## Ra3La(BO3)3 (R-3, rhombohedral)
r2SCAN results
magnetic moment per atom: 0.00 μ_B/atom

## Be2BPN4 (Pc)
HSE06 results
calculated minimum direct band gap: 6.80 eV
ρ: 3.35 g/cm³
energy relative to the most stable decomposition products: 27 meV atom⁻¹

## Ga3OCl5 (P-1, triclinic)
r2SCAN+rVV10 results
formation energy per atom: -1.40 eV per atom

## MgCu2Ge (P63/mmc)
r2SCAN results
magnetic moment per atom: 0.00 μ_B/atom

## Tl2CuZnScTe4 (R3m, rhombohedral)
r2SCAN results
formation energy per atom: -0.65 eV per atom

## NiPb2 (P42/mnm)
r2SCAN, for the best-conducting or the mean polarisation results
remark: above a zero of ε1 at 1.32 eV that is too damped to count
lowest plasmon energy for the most conductive or the average polarisation: 13.00 eV

## BN (P42/mmc)
r2SCAN results
mean atomic volume: 10.8 Å³ per atom
measured: BN (F-43m): volume = 5.91 Å³/atom (diffraction)

## NH4K6Na4Tl4Be6AlF30 (Cm, monoclinic)
r2SCAN+rVV10 results
formation energy per atom: -2.94 eV per atom

## KZn2ScO4 (R-3m), temperature: 300
Boltzmann equation in PET-MAD, on a structure that the potential relaxed and DFT didn't results
average κL at 300 K (MLIP, BTE): 13.34 W/m-K
largest principal value of the lattice thermal conductivity tensor at 300 K (machine learning interatomic potential, phonon BTE): 17.36 W/m-K
smallest principal value of the MLIP-based BTE lattice thermal conductivity tensor at 300 K: 5.32 W/m-K
κL,max/κL,min at 300 K (MLIP, BTE): 3.27
isotopically pure mean κL at 300 K (MLIP, BTE): 13.78 W/m-K
avg. phonon linewidth/frequency (300 K, BTE, ML potential): 1.79 %

## IrB (P-6m2, hexagonal)
Meep, on r2SCAN results
contrast of the reticle's dense line/space pattern: 98.3 %
reticle-induced offset in best focus between two pitches: 5.9 nm

## AgScTe2 (P3m1, trigonal), temperature: 300
Boltzmann equation in r2SCAN results
average phonon linewidth-to-frequency ratio at 300 K from the Boltzmann transport equation with r2SCAN: 12.82 %

## HfTi4N5 (I4/mmm), spin-orbit: if heavy
Eliashberg theory (on r2SCAN's linear response, with PBEsol's spin-orbit correction) results
superconducting critical temperature Tc from the isotropic Eliashberg equations: 14.3 K
Tc (anisotropic Eliashberg, r2SCAN, any SOC correction included): 14.8 K
λep: 0.87
ω_log (r2SCAN, with any SOC correction): 28.9 meV
Sommerfeld coefficient γ (r2SCAN, SOC-corrected where applicable): 18.57 mJ/(mol K²)
r2SCAN London penetration depth λL in the clean limit, including any SOC correction: 38 nm

## CdGaSbS (Pmn21, orthorhombic), wavelength: 530, thickness: 600, diameter: 10, bias: 0.5, gap: HSE06, bands: semilocal, shift: 0.37
a photodiode's simulation (drift-diffusion from r2SCAN+rVV10 and HSE06, with an input set by hand) results
remark: with an input set by hand
photodetector bandwidth: 70.49 GHz
QE at 530 nm: 89 %
bandwidth-efficiency product: 62.97 GHz
saturation photocurrent density: 10880.7 A/cm²

## Rb2BaCu (P-3m1, trigonal), spin-orbit: if heavy
r2SCAN results
ω_log (r2SCAN, with any SOC correction): 6.2 meV
product λ⟨ω²⟩ of EPC constant and mean square phonon frequency: 13 meV²

## (001) CuAlSi2As4 surface (I-4, tetragonal)
r2SCAN results
remark: may be polar
specific surface energy: 0.96 J/m^2

## (20-1) Cu2Ta4O11 surface (C2/c, monoclinic)
r2SCAN+U results
specific surface energy: 1.26 J/m^2

## ordered Hf0.5Zr0.5Cl4 (C2, monoclinic)
r2SCAN results
formation energy per atom: -2.06 eV per atom

## (11-20) LiGa6Si surface (R-3m, rhombohedral)
r2SCAN results
specific surface energy: 0.86 J/m^2

## Mg5HfTa2N8 (P-1, triclinic), gap: HSE06, wavelength: 193, period: 100, width: 30, height: 150
Meep, on r2SCAN with the gap of HSE06 results
wire-grid polarizer extinction ratio at 193 nm: 38.2 dB
wire-grid polarizer transmittance at 193 nm: 28 %

## HgBS (P-3m1, trigonal)
r2SCAN+rVV10, from the Fermi surface results
average plasma frequency: 1.51 eV

## (110) PrRe4B4 surface (P42/n, tetragonal)
r2SCAN results
specific surface energy: 2.12 J/m^2

## MgMo2O7 (Pa-3, cubic), window: 700 1400
r2SCAN results
position of the strongest Raman peak between 700 and 1400 cm⁻¹: 1015 cm⁻¹
Raman scattering efficiency of the strongest peak in the 700–1400 cm⁻¹ range: 223.1 10⁻⁹ per cm and steradian
total Raman scattering efficiency in the 700–1400 cm⁻¹ range (excluding LO modes): 286.4 10⁻⁹ per cm and steradian
peak area of the strongest Raman mode in the 700–1400 cm⁻¹ region normalized to the area of the entire spectrum: 39 %
maximum zone-center phonon frequency without the nonanalytic correction: 1015 cm⁻¹

## NaScS2 (R-3m, rhombohedral), temperature: 300
Boltzmann equation in the hybrid HSE06 results
HSE06 lattice thermal conductivity κ_lat at 300 K, averaged over x, y and z: 6 W/m-K
lowest directional lattice thermal conductivity at 300 K from the Boltzmann transport equation with HSE06: 2.85 W/m-K
κph anisotropy ratio (max/min, 300 K, HSE06-BTE): 2.66
mean frequency-normalised phonon linewidth at 300 K from HSE06 Boltzmann transport: 1.52 %
ratio of coherences' conductivity κC to total lattice thermal conductivity at 300 K (Boltzmann equation, HSE06): 2.51 %

## SnSi7N10 (P21/m)
r2SCAN results
mean atomic volume: 12.4 Å³ per atom

## Fe2Ni (I4/mmm, tetragonal)
r2SCAN results
magnetic moment per atom: 2.09 μ_B/atom

## BaSnGeSbAs (R3m, rhombohedral)
AMSET without the carriers' screening of phonons (r2SCAN's bands fitted to HSE06's, with spin-orbit coupling) results
n-type carrier mobility at 300 K computed with AMSET: 613 cm²/(V s)
(S²σ)_max (n-type, T = 300 K, AMSET): 18.5 μW/(cm K²)
Seebeck coefficient calculated with AMSET at 300 K and an electron concentration of 10¹⁹ cm⁻³: -153 uV/K
maximum figure of merit zT under electron doping at 300 K using an assumed lattice thermal conductivity: 0.35
AMSET electron mobility along the second-best axis at 300 K: 858 cm²/(V s)
inverse electron lifetime due to polar phonons in the impurity-free crystal at 300 K: 11.4 per ps

## HfZrS6 (Pm)
HSE06+D3 results
formation energy per atom: -1.42 eV per atom

## HgAs2O6 (P-31m, trigonal), temperature: 300, grain: 50
Boltzmann equation in PET-MAD, on a structure that the potential relaxed and DFT didn't results
relative coherence contribution to the lattice thermal conductivity at 300 K (BTE, machine-learned potential): 4.40 %
proportion of heat-carrying phonon scattering due to 4-phonon interactions at 300 K (Peierls-Boltzmann equation, machine-learning force field): 5.3 %
cutoff MFP giving half of the total lattice thermal conductivity at 300 K by the BTE with a machine-learned force field: 11.3 nm
κ_lat (a axis, 300 K, MLIP-BTE): 10.43 W/m-K
κph,b (300 K, MLIP + BTE): 10.43 W/m-K
c-axis lattice thermal conductivity at 300 K from the Boltzmann transport equation with a machine-learned potential: 3.47 W/m-K

## Cu2WO4 (P-1, triclinic)
r2SCAN results
κL along the highest-κ direction at 300 K (r2SCAN, BTE): 1.67 W/m-K
κL (avg., isotopically pure, 300 K, r2SCAN-BTE): 1.20 W/m-K
τ_4ph⁻¹/τ_tot⁻¹ for heat-carrying modes (r2SCAN-BTE, T = 300 K): 18.2 %
cutoff MFP giving half of the total lattice thermal conductivity at 300 K by the BTE with the r2SCAN meta-GGA: 8.1 nm
a-axis lattice thermal conductivity at 300 K (r2SCAN, phonon BTE): 1.57 W/m-K
lattice contribution to the thermal conductivity along b at 300 K (Boltzmann transport, r2SCAN meta-GGA): 0.93 W/m-K

## Li2HfP2 (P-3m1, trigonal)
r2SCAN+rVV10 results
ρ: 5.08 g/cm³
energy relative to the most stable decomposition products: -33 meV atom⁻¹
energy of cohesion: 4.46 eV per atom

## Cs3P7 (R3)
r2SCAN+rVV10 results
formation energy per atom: -0.48 eV per atom

## CsLiBe2I3Br3 (P1, triclinic)
r2SCAN+rVV10 results
mean atomic volume: 31.8 Å³ per atom